tetragonal intermetallic Sc5RuPd4(110) surface (P4/mmm), thickness t = 9.1 Å | vdW-DF-C09 | work function Φ: 3.36 eV
tetragonal ordered W1.5Mo0.5Cr(110) surface (P4/mmm), thickness t = 8.6 Å | r2SCAN+rVV10 | work function Φ: 4.92 eV
body-centered cubic strontium(111) surface, thickness t = 13.5 Å | r2SCAN+rVV10 | work function Φ: 2.56 eV; vs measured: Sr (Fm-3m): work function = 2.59 eV (experimental value quoted from Michaelson's 1977 compilation)
tetragonal rubidium iridium oxide (Rb4IrO4) (I4/m), (100) slab, thickness t = 8.2 Å | PBEsol (remark: not the ground state) | work function Φ: 1.51 eV
orthorhombic Ag3SeF2(010) surface (Immm), thickness t = 10.3 Å | TM | work function Φ: 5.15 eV
hexagonal intermetallic ScZn2(10-10) surface (P63/mmc), thickness t = 13.5 Å | r2SCAN+rVV10 | work function Φ: 3.51 eV
Te (Pm-3m), (311) surface, 9.5 Å film | WC | work function Φ: 4.82 eV; vs measured: Te (A8, P3121): work function = 4.76 eV (photoelectric)
rhombohedral intermetallic YAu4Zn3(10-10) surface (R-3m), thickness t = 3.8 Å | r2SCAN | work function Φ: 4.34 eV
intermetallic Sr3Ca4, thin (101)-oriented layer, roughly 9 Å in thickness, a {710} face of the cubic parent, outermost calcium substituted with lanthanum | PBEsol | work function Φ: 2.70 eV
rhombohedral intermetallic Sc4IrCoNi2(11-20) surface (R-3m), thickness t = 11.1 Å | r2SCAN | work function Φ: 3.84 eV
hexagonal intermetallic Ni5Al(10-10) surface (P-62m), thickness t = 7.4 Å | HISS (remark: doubtful) | work function Φ: 4.36 eV
tetragonal intermetallic Sc4Rh3Cu(110) surface (P4/mmm), thickness t = 6.7 Å | r2SCAN+SOC | work function Φ: 3.93 eV
tetragonal intermetallic Ta5Ga3(101) surface (I4/mcm), thickness t = 11.3 Å | PBEsol | work function Φ: 4.30 eV
cubic calcium indium fluoride (CaInF6) (Fm-3m), (001) slab, thickness t = 12.9 Å | r2SCAN+D3(BJ) | work function Φ: 10.06 eV
hexagonal intermetallic NiIn6Bi2(10-10) surface (P-62m), thickness t = 13.8 Å | HSE06 | work function Φ: 4.18 eV
tetragonal intermetallic Ag2Cu5(100) surface (I4/mmm), thickness t = 6.9 Å | PBEsol | work function Φ: 4.36 eV